Calculated properties

1. iron(III) oxychloride [Pmmn], double counting: following, kelvin: 600: PBEsol+DMFT at 600 K, paramagnetic paramagnetic bandgap E_g calculated with DMFT 3.9 eV, largest PM-state long-lived site magnetic moment along one axis calculated with DMFT 4.7 μ_B, largest instantaneous local magnetic moment along one axis from DMFT 4.74 μ_B [experiment: FeOCl (Pmmn): band gap 1.9 eV]
2. Ba2Mg2TiN4 [P4_2/mcm]: r2SCAN+rVV10 formation enthalpy -1.04 eV atom⁻¹
3. TbBi2O4I [P4/mmm]: r2SCAN+rVV10 atomic volume 18.3 Å3/atom [experiment: volume 18.33 Å³/atom (diffraction)]
4. BaCuO2 [Cmcm]: PBE+D3 computed lowest direct bandgap 0.53 eV
5. CsFeF3 [P-1]: r2SCAN+U maximum local magnetic moment 3.46 μ_B, magnetization 0.28 T, energy change from FM to the most stable non-FM ordering -14 meV per magnetic atom [experiment: CsFeF3 (6H, P63/mmc): saturation moment per atom 0.262 μB]
6. NbVF6 [P-1]: r2SCAN+U density 3.70 g/cm^3
7. Ba2SeI2 [Pnma]: r²SCAN density 4.94 g/cm^3, formation energy with respect to competing phases 20 meV atom⁻¹, cohesive energy 4.01 eV atom⁻¹
8. Sr2Mn2BiAs3 [Imm2]: r²SCAN formation enthalpy -0.89 eV atom⁻¹
9. La2I3 [C2/m]: r2SCAN+rVV10 atomic volume 40.3 Å3/atom
10. Y2TiAl3 [R-3m]: r²SCAN maximum local magnetic moment 0.69 μ_B, magnetization 0.00 T, magnitude of the spin polarization at the Fermi level 0.0 %, energy change from FM to the most stable non-FM ordering -22 meV per magnetic atom
11. Ac2TcO4 [I4/mmm]: r2SCAN+rVV10 net magnetic moment μ 0.00 μ_B/atom
12. LiCl·H2O [Cmcm]: r2SCAN+rVV10 formation enthalpy -1.51 eV atom⁻¹ [experiment: formation enthalpy -712.5 kJ/mol for LiH2ClO, or -1.477 eV/atom (powder, 298.15 K, National Bureau of Standards evaluation of thermochemical measurements)]